Simulation summary

| Compound | Symmetry | experimental value | Functional | Remark | Result |
|---|---|---|---|---|---|
| YOI/ZrNI bilayer | - | - | r2SCAN+rVV10 | - | Eb 12.4 meV/Å²; vdW gap width 3.86 Å; interfacial dipole step ΔV -0.0263 eV |
| monoclinic RbSO2F | P21/m | volume = 19.16 Å³/atom (diffraction) | r2SCAN+rVV10 | - | atomic volume 18.4 A^3/atom |
| film of monoclinic Sc2Si2O7(110) on monoclinic Y2GeO5(20-1) | - | - | r2SCAN+rVV10 | - | interfacial work of separation 1.37 J/m2; shortest interfacial contact distance 1.99 Å; interface dipole barrier 0.230 eV |
| film of tetragonal HfO2(001) on tetragonal Cu2ZnSnS4(001), fit 2 | - | - | r2SCAN+rVV10 | - | interfacial work of separation 0.386 J/m2; shortest interfacial contact distance 2.04 Å |
| film of cubic Pd(111) on orthorhombic Ag2GeS3(100) | - | - | r2SCAN+rVV10 | this method failed a lab check: work of separation | interfacial work of separation 1.42 J/m2 |
| film of cubic TiN(100) on tetragonal Ag2BaGeS4(001) | - | - | r2SCAN+rVV10 | - | shortest interfacial contact distance 2.46 Å; interface dipole barrier -0.877 eV |
| ScOBr on Mo0.25W0.75S2 | - | - | r2SCAN+rVV10 with HSE06 band edges | - | conduction band step from Mo0.25W0.75S2 to ScOBr 0.635 eV |
| TaC/InAlAs2(110) | - | - | r2SCAN | - | γ_int 1.41 J/m2 |
| tetragonal AlInP2(100) [zincblende (110)]/tetragonal CuInS2(110) junction | - | - | r2SCAN+rVV10 with HSE06 band edges | - | valence band step from CuInS2 to AlInP2 0.109 eV; conduction band step from CuInS2 to AlInP2 1.11 eV |
| interface between CoAl(110) and Al-terminated γ-LiAlO2-structured LiAlO2(101) | - | - | r2SCAN+rVV10 | this method failed a lab check: a work of adhesion's change between two substrates | interfacial work of separation 1.64 J/m2; work of adhesion Wad (at most 2γ_metal) 1.64 J/m2; θc 113 ° |
| Pm-3m LaAlO3(110) on Pmc21 AlGaN2(100) [wurtzite (11-20)], fit 2 | - | - | r2SCAN+rVV10 with HSE06 band edges | - | valence band step from AlGaN2 to LaAlO3 -1.74 eV; conduction band step from AlGaN2 to LaAlO3 -1.26 eV |
| film of HfO2(210) (Pca21) on orthorhombic SiSe2(100) | - | - | r2SCAN+rVV10 | - | interfacial work of separation 0.272 J/m2; shortest interfacial contact distance 2.79 Å; interface dipole barrier 0.299 eV |